DFT results

1. GaTi4N3 in P63/mmc, (10-10) surface: r2SCAN meta-GGA work function φ 3.36 eV
2. In4CdAs4Se in R3m, rhombohedral, interstitial Ni atom (Ni(i)): the study of a defect (r2SCAN+rVV10, against HSE06's band edges) formation energy of the defect with the Fermi level at mid-gap, under growth conditions that favour it 1.29 eV, energy to form the interstitial from its elemental reservoir at a mid-gap Fermi level 1.07 eV
3. Zr4HfN6 in Cmcm, orthorhombic: DFT (PBEsol) volume per atom 11.9 Å³/atom
4. Er2AsBr2 in P-3m1: r2SCAN+rVV10 ρ 7.02 g/cm³, formation energy with respect to competing phases -64 meV atom⁻¹, density of states at the Fermi level 0.24 per eV per atom
5. YZr2N3 in I4/mmm: r2SCAN meta-GGA r²SCAN adsorption energy of F -2.558 eV
6. chalcopyrite silver gallium telluride, substitutional Sb impurity at the Te site (SbTe): the study of a defect (r2SCAN+rVV10, against HSE06's band edges) formation energy of the defect with the Fermi level at mid-gap, under growth conditions that favour it 0.60 eV
7. GaAgSeS in Cc, monoclinic: HSE06 hybrid DFT theoretical lowest direct bandgap 1.85 eV, theoretical SOC-corrected band gap 1.83 eV [experiment: GaAgSeS (alloy, I-42d): band gap 2.33 eV (nanostructure, UV-vis absorption edge extrapolation)]
8. Fe3Ni4Ga in I4/mmm: r2SCAN meta-GGA ρ 8.57 g/cm³, formation energy with respect to competing phases 38 meV atom⁻¹, cohesive energy per atom 4.58 eV/atom, density of states at the Fermi level 0.49 per eV per atom
9. GaTi8N4 in I4/m, dilute Cu solute: r2SCAN meta-GGA Cu solution energy E_sol -0.03 eV, E_sol(Cu) at the solubility limit -0.01 eV, Cu impurity relaxation volume Ω_rel -1.4 Å^3, solution enthalpy difference (at saturation minus from the element) 0.02 eV
10. thortveitite-type scandium disilicate: DD-RSH-CAM theoretical band-gap energy 8.71 eV
11. CoAl7W8O32 in Cm: r2SCAN+U ΔH_f -2.55 eV/atom
12. Al2(CN2)3 in R-3c: r2SCAN+rVV10 ρ 2.50 g/cm³, formation energy with respect to competing phases 59 meV atom⁻¹, cohesive energy per atom 5.97 eV/atom
13. TaI2Cl2 in Immm, orthorhombic: r2SCAN+rVV10 magnetization M 0.00 μB per atom
14. NbHfNa3Si3O12(10-1) in Cc, monoclinic: r2SCAN+rVV10 surface energy per unit area 1.24 J/m2
15. SrMgHf7O16 in P1, no spin: PBE0 theoretical lowest direct bandgap 6.34 eV, ρ 8.73 g/cm³
16. CdMg4Se5 in P3m1, trigonal, substitutional As impurity at the Se site (AsSe): the study of a defect (r2SCAN+rVV10, against HSE06's band edges) formation energy of the defect with the Fermi level at mid-gap, under growth conditions that favour it 0.98 eV
17. Sr19Ga9N9 in C2/m, (100) surface: r2SCAN+rVV10 surface energy per unit area 0.72 J/m2
18. SnY6S4 in Cmcm, orthorhombic: r2SCAN meta-GGA magnetization M 0.00 μB per atom
19. InGeS3 in P-31m, trigonal: r2SCAN+rVV10 ρ 4.19 g/cm³, formation energy with respect to competing phases 6 meV atom⁻¹, cohesive energy per atom 3.76 eV/atom
20. β-Gd2B4O9(100): r2SCAN meta-GGA surface energy per unit area 0.88 J/m2
21. Mo6CsTe7(10-11) in R-3, rhombohedral: RPBE (remark: relaxed again to a volume 11% larger than its try's) RPBE-calculated adsorption energy E_ads for CO -1.15 eV
22. TiHf4N5 in R-3m, rhombohedral: r2SCAN meta-GGA rigidity modulus 171 GPa, elastic modulus (E) 426 GPa
23. Al8As7N in F-43m, cubic: HSE06 hybrid DFT theoretical band-gap energy 0.37 eV
24. Pt7Rh16Sc(11-1) in Cm, monoclinic: r2SCAN meta-GGA surface energy per unit area 2.37 J/m2